{"formula": "chalcopyrite CuInS2", "xc": "MACE-MPA-0 (machine-learned potential)", "enthalpy of formation [eV atom⁻¹]": -0.49, "measured": "formation enthalpy = -221.7 kJ/mol"}
{"formula": "Al2PAs", "sg": "R3m", "case": "(11-20) surface, 3.9 Å film", "xc": "revPBE", "E_vac − E_VBM [eV]": 5.75}
{"formula": "(1 1 1)-oriented L12 MnNi3 surface", "sg": "Pm-3m, no. 221", "case": "6.1 Å thick film", "xc": "GGA-PBE", "net spin moment [μ_B/atom]": 1.32}
{"formula": "Cl4 Mg1 Zn1", "sg": "C2/m, no. 12", "xc": "MACE-MPA-0+D3(BJ) (machine-learned potential)", "mean atomic volume [Å³/atom]": 21.5}
{"formula": "alpha-Si3N4", "case": "S_N center (site 3 of 4), 1-in-16 replacement", "xc": "WC", "remark": "doubtful: it includes the strain energy of another functional's geometry", "energy of substitution [eV]": 5.04}
{"formula": "(0 0 1)-oriented Na1 Si2 surface", "sg": "P4_132, no. 213", "case": "6.4 Å thick film", "xc": "GGA-PBEsol", "E_vac − E_VBM [eV]": 4.13}
{"formula": "ferroelectric LiNbO3", "sg": "R3c, no. 161", "xc": "PBE+SOC", "theoretical VBM–CBM gap [eV]": 3.45, "measured": "optical gap = 3.8 eV (single crystal, onset of fundamental absorption, approximate)"}
{"formula": "Al1 In4 P5", "sg": "R3m, no. 160", "xc": "r²SCAN", "remark": "doubtful: it includes the strain energy of another functional's geometry", "enthalpy of formation [eV atom⁻¹]": -0.42}